Calculated properties

At the HSE06@PBE level, W4Se7Te [P3m1] (-1.2% biaxial strain in the (0001) plane) shows a theoretical band-gap energy of 1.13 eV.

According to HSEsol, tetragonal barium iron molybdate [I4/mmm, no. 139] has a theoretical band-gap energy of 0.00 eV.

At the DFT (LDA) level, monoclinic HfPtS$_4$ [P2/m, no. 10] shows a theoretical band-gap energy of 0.54 eV.

At the PBEsol+D3 level, spinel zinc gallate [Fd$\bar{3}$m, no. 227] shows a theoretical band-gap energy of 2.58 eV.

At the HSE06@PBE level, orthorhombic InB$_3$N$_3$As [Pmm2, no. 25] shows a theoretical band-gap energy of 1.62 eV.

According to DFT-PBEsol, an atomically thin sheet of SnPtS$_4$ has a theoretical band-gap energy of 1.20 eV.

At the WC level, Y2Sc3N5 [I4/mmm] shows a theoretical band-gap energy of 0.00 eV.

At the DFT (LDA) level, zinc-blende copper(I) chloride [F$\bar{4}$3m, no. 216] (uniaxial strain ε = -2% along [001]) shows a theoretical band-gap energy of 0.51 eV. Experiment gives unstrained CuCl (zincblende, F-43m) a band gap of 3.4 eV.

According to HSE06@PBE, Ag2ZnSnS4 [I-42m] (+2.4% biaxial strain in the (100) plane) has a theoretical band-gap energy of 1.17 eV.

At the HSE06@PBE level, ZnSiSe3 [Cm] (at 1.5 GPa) shows a theoretical band-gap energy of 1.11 eV.

At the PBE0@PBE level, tetragonal hafnium germanate [P$\bar{4}$2$_1$m, no. 113] shows a theoretical band-gap energy of 5.12 eV.

At the DFT-PBE level, Li2ClI [R-3m] (-1.2% biaxial strain in the (10-10) plane) shows a theoretical band-gap energy of 3.37 eV.

At the DFT-HSE06 level, trigonal Mg$_3$ZnS$_2$Se$_2$ [P3m1, no. 156] shows a theoretical band-gap energy of 3.20 eV.

According to PBE0@PBE, rhombohedral NaNbN$_2$ [R$\bar{3}$m, no. 166] (uniaxial strain ∥ [1$\bar{1}$00]: +2%, transverse dimensions constant) has a theoretical band-gap energy of 2.71 eV.

At the HSE06@PBE level, tetragonal In$_2$GaAlP$_4$ [P$\bar{4}$m2, no. 115] (+1% biaxial (001) strain at constant perpendicular cell length) shows a theoretical band-gap energy of 1.93 eV. In the lab, unstrained Al0.25Ga0.25In0.5P (alloy, F-43m) shows a band gap of 2.25 eV (disordered alloy, at direct-indirect crossover composition).

According to HSE06@PBE, orthorhombic Sn$_2$ZrHfO$_6$ [Pmm2, no. 25] has a theoretical band-gap energy of 2.20 eV.

According to DFT-PBEsol, rhombohedral ordered Sn$_{0.5}$Ge$_{0.5}$Se [R$\bar{3}$m, no. 166] (uniaxial strain ε = -0.75% along [1$\bar{1}$00]) has a theoretical band-gap energy of 0.00 eV.

At the DFT-r2SCAN level, tetragonal Rb$_3$NbO$_8$ [I$\bar{4}$2m, no. 121] (-1% isotropic strain within the (100) plane) shows a theoretical band-gap energy of 3.36 eV.

At the GFN1-xTB (tight binding) level, trigonal WSSe [P$\bar{3}$m1, no. 164] (-2% isotropic strain within the (0001) plane) shows a theoretical band-gap energy of 0.45 eV. In experiments on WSSe (P3m1), the optical gap is 1.9 eV (film, 1 layer, 0 K, photoluminescence).

According to DFT-PBE, orthorhombic HfIr$_3$Rh$_3$As$_4$ [Amm2, no. 38] (+2% biaxial (100) strain at constant perpendicular cell length) has a theoretical band-gap energy of 0.00 eV.

According to DFT-PBEsol, ZrTiS2Se2 [Pm] (+2.4% biaxial strain in the (100) plane, other dimensions held) has a theoretical band-gap energy of 0.00 eV.

At the DFT-PBEsol level, rhombohedral ordered NiS$_{0.5}$Te$_{0.5}$ [R3m, no. 160] shows a theoretical band-gap energy of 0.00 eV.

According to HSE06@PBE, trigonal ordered GaSe$_{0.5}$S$_{0.5}$ [P3m1, no. 156] (ordering with P3m1 symmetry, 33% of pairs unlike) has a theoretical band-gap energy of 1.87 eV.

According to DFT-PBEsol, TiRuAs [P-62m] (at 2 GPa) has a theoretical band-gap energy of 0.00 eV.

According to DFT-PBEsol, lonsdaleite (carbon) has a theoretical band-gap energy of 3.05 eV. In the lab, C (diamond, Fd-3m) shows a band gap of 5.4 eV (0 K).

According to GW (G₀W₀@PBE), monoclinic ordered Si$_{0.5}$Ge$_{0.5}$ [Cm, no. 8] has a theoretical band-gap energy of 0.92 eV. In experiments on Si0.5Ge0.5 (alloy, amorphous), the optical gap is 1.43 eV (film, hydrogenated a-Si,Ge:H, about 50 at.% Ge, magnetron sputtered, Tauc plot).

At the DFT-r2SCAN level, cubic barium zirconate [Pm$\bar{3}$m, no. 221] (in the unit cell of BaMoO$_3$) shows a theoretical band-gap energy of 3.94 eV. When unstrained BaZrO3 (perovskite, Pm-3m) is measured, the band gap is 5.0 eV (powder, optical spectroscopy).

According to DFT-r2SCAN, TiTaO4 [P-421m] (-1.5% biaxial strain in the (001) plane) has a theoretical band-gap energy of 0.18 eV.

According to DFT-HSE06, hexagonal ordered W$_{0.5}$Mo$_{0.5}$O$_2$ [P$\bar{6}$m2, no. 187] has a theoretical band-gap energy of 0.97 eV.

At the HSE06@PBE level, GeSi2O6 [C222] shows a theoretical band-gap energy of 6.41 eV.

According to GW (G₀W₀@LDA), tetragonal titanium dioxide [P4$_2$/nmc, no. 137] (in the unit cell of HfO$_2$) has a theoretical band-gap energy of 2.91 eV. Experimentally, unstrained TiO2 (anatase, I41/amd) has a band gap of 3.23 eV.

At the DFT (LDA) level, orthorhombic ordered Ti$_{0.5}$Zr$_{0.5}$O$_2$ [Cmmm, no. 65] shows a theoretical band-gap energy of 2.09 eV. As measured, Ti0.5Zr0.5O2 (alloy, Pbcn) has a band gap of 3.65 eV (diffuse reflectance at room temperature).